Q: What does LAK give for WAl4 (Cm)?
A: The magnetic moment is 0.00 μB per atom.

Task: estimate the r2SCAN+U, at 300 K with vibrations result for spessartine (Mn3Al2Si3O12).
Answer: volume 9.9 Å³ per atom
Experiment gives it a volume of 9.79 Å³/atom (261 K, diffraction).

Task: estimate the PBE+D3 result for Al2Mo3O12 (P2_1/c, No. 14) (remark: D3 may have made this false).
Answer: lattice constant a 15.459 Å, lattice constant b 9.045 Å, lattice constant c 15.407 Å and cell angle β 109.27 degrees

Q: What does r2SCAN+U give for BaYb2CuO5 (Pnma, No. 62)?
A: The lattice constant a is 12.041 Å, the lattice constant b is 5.602 Å and the lattice constant c is 7.069 Å.
In the lab, it shows a = 12.065, b = 5.615, c = 7.057 Å (diffraction, on the paper's own axes).

Task: estimate the vdW-DF2 result for Ni3Sn-type LaAl3 (P63/mmc).
Answer: formation energy -0.50 eV per atom
In the lab, it shows a formation enthalpy of -176 kJ/mol, or -0.456 eV/atom (powder, direct calorimetry).

Task: estimate the r2SCAN+rVV10 result for berthierite (FeSb2S4).
Answer: cohesive energy 3.62 eV per atom

Q: What does B3LYP give for rutile NiF2 (P42/mnm)?
A: The formation energy is -2.50 eV per atom.
Experiment gives it a formation enthalpy of -651.5 kJ/mol (298 K).

Q: What does HSE06, corrected for spin-orbit coupling give for RbPb2Cl5 (P21/c)?
A: The formation energy is -1.39 eV per atom.